According to M06-SX, NiO4Pt (space group P2/m, No. 10) has a theoretical lowest direct bandgap of 2.218 eV.
According to r2SCAN meta-GGA, Mg2Si (space group P4/nmm, No. 129) has a room-temperature resistivity of 42.5 μΩ cm.
At the r2SCAN meta-GGA level, CaSiSr (space group F-43m, No. 216) shows a directionally averaged hole effective mass (harmonic mean) of 0.640 m_e.
According to DFT (PBEsol), SnTa (space group P213, No. 198) has a density of states within about 0.2 eV of the Fermi energy of 0.370 states/eV per atom.
At the HSE12s+SOC level, Hg4Se3Te (space group Pm, No. 6) (remark: doubtful: it includes the strain energy of another functional's geometry) shows an enthalpy of mixing ΔH_mix from the Pnma end members HgSe and HgTe of 7.175 meV/atom.
At the r2SCAN meta-GGA level, rock-salt InAs (space group Fm-3m) shows a density of states within about 0.2 eV of the Fermi energy of 0.543 states/eV per atom and a mean carrier speed at the Fermi energy of 7.956 10⁵ m/s.
At the PET-OMAD-S (machine-learned potential) level, GeTaTi (space group P4/nmm, No. 129) (remark: without LO-TO splitting) shows a top zone-centre optical mode of 365 cm⁻¹.
According to HISS, CeO4Sn (space group P4/mmm, No. 123) ((001) in-plane biaxial strain of -4.5%) has a theoretical lowest direct bandgap of 3.035 eV, an elastic strain energy of 86.72 meV/atom and an average in-plane stress (σxx + σyy)/2 (tensile > 0) of -27.86 GPa.
At the PBEsol+D3 level, Te (space group P3121, No. 152) (uniaxial strain ε = -0.5% along [0001]) (remark: doubtful: it relaxed to a cell whose proportions differ from the given one's by over 8%; without LO-TO splitting) shows a top zone-centre optical mode of 129 cm⁻¹. When unstrained Te (P3221) is measured, the highest zone-centre phonon is 141 cm⁻¹ (Raman at room temperature).
At the DFT (PBEsol) level, InAl4N5 (space group Imm2) shows a polycrystalline shear wave velocity of 4.868 km/s and a Debye temperature from elastic constants of 717.9 K.
At the PBE0 level, wurtzite SeZn (uniaxial strain ε = -0.5% along [11-20]) shows a theoretical lowest direct bandgap of 3.084 eV. In experiments on unstrained SeZn (wurtzite, P63mc), the band gap is 2.8 eV (300 K, direct).
According to LC-ωPBE, Cd6S5Te (space group P3m1, No. 156) has a theoretical lowest direct bandgap of 5.343 eV.
According to r2SCAN meta-GGA, CN4Zr5 (space group P-6m2, No. 187) has a D_calc of 6.920 g/cm³, a mean nearest-neighbor separation of 2.316 Å, a unit-cell parameter a of 3.161 Å, a c of 14.54 Å and an average nearest-neighbor distance at the 6-coordinate Zr site of 2.333 Å.
At the r2SCAN meta-GGA level, CuSnY2 (space group P4/mmm, No. 123) (remark: without LO-TO splitting) shows a top zone-centre optical mode of 198 cm⁻¹.
At the WC level, SrCa2NSb (space group P4/mmm) shows a V/N of 24.0 A^3/atom.
At the BEEF-vdW level, 2H-Se2V (space group P63/mmc, No. 194) shows an enthalpy of formation of -0.68 eV/atom.
At the HSE06 hybrid DFT level, NbV5 (space group P-3m1, No. 164) shows a V/N of 13.9 A^3/atom.
According to r2SCAN meta-GGA, AlIrTiZn (space group F-43m, No. 216) (uniaxial strain ε = -2% along [111]) has an elastic strain energy of 5.946 meV/atom and a uniaxial tensile stress (negative in compression) of -6.640 GPa.
At the HSE06 hybrid DFT level, As4CdO14Zn3 (space group P1, No. 1) shows a theoretical band gap of 4.09 eV.
According to r2SCAN meta-GGA, AgF8LaSr2 (space group I4/mmm, No. 139) has a lowest zone-center optical phonon frequency (negative if imaginary) of 76.84 cm⁻¹, a mean high-frequency relative permittivity of 2.372, a polarization-averaged long-wavelength refractive index of 1.540 and a Δn (ne − no) of -0.004.
According to r2SCAN meta-GGA, AgBi2La (space group P4/nmm, No. 129) (remark: without LO-TO splitting) has a top zone-centre optical mode of 122 cm⁻¹.
At the DFT (PBEsol) level, FeNaO3 (space group R-3, No. 148) shows a maximum site-projected spin moment of 2.062 μ_B.
According to r2SCAN50, SnGe2SeTe2 (space group P3m1) (remark: doubtful: the k-mesh, or the interpolation on it, may be too coarse) has a theoretical band gap of 1.77 eV.
At the HSE06 hybrid DFT level, Ga2In2N3Sb (space group Pm, No. 6) shows an enthalpy of formation of 0.07 eV/atom.
According to r2SCAN0, Cu2GeLa6Se14Si (space group P3, No. 143) (uniaxial strain ε = -2.4% along [1-100]) has a theoretical lowest direct bandgap of 3.413 eV.
At the DFT (PBEsol) level, GeO5ScY (space group C2/c, No. 15) shows a mean high-frequency relative permittivity of 4.157 and a polarization-averaged long-wavelength refractive index of 2.039.
According to MACE-MPA-0 (machine-learned potential), Al4AsGa2Sb5 (space group R3, No. 146) has a V/N of 28.6 A^3/atom.
According to MACE-MPA-0 (machine-learned potential), O8PbRb2Se2 (space group R-3m, No. 166) has a lowest zone-center optical phonon frequency (negative if imaginary) of 16.88 cm⁻¹.
According to TASK, NaTaAs2 (space group I-42d) has a theoretical lowest direct bandgap of 1.429 eV.
At the r2SCAN meta-GGA level, Mg3Zn4S7 (space group R3m) shows a directionally averaged hole effective mass (harmonic mean) of 0.620 m_e.
At the r2SCAN+D3(BJ) level, AgI6LaNa2 (space group R3, No. 146) (remark: doubtful: it includes the strain energy of another functional's geometry) shows an enthalpy of formation of -1.53 eV/atom.
At the r2SCAN meta-GGA level, BaSrGa4 (space group F-43m) shows a theoretical band gap of 0.00 eV.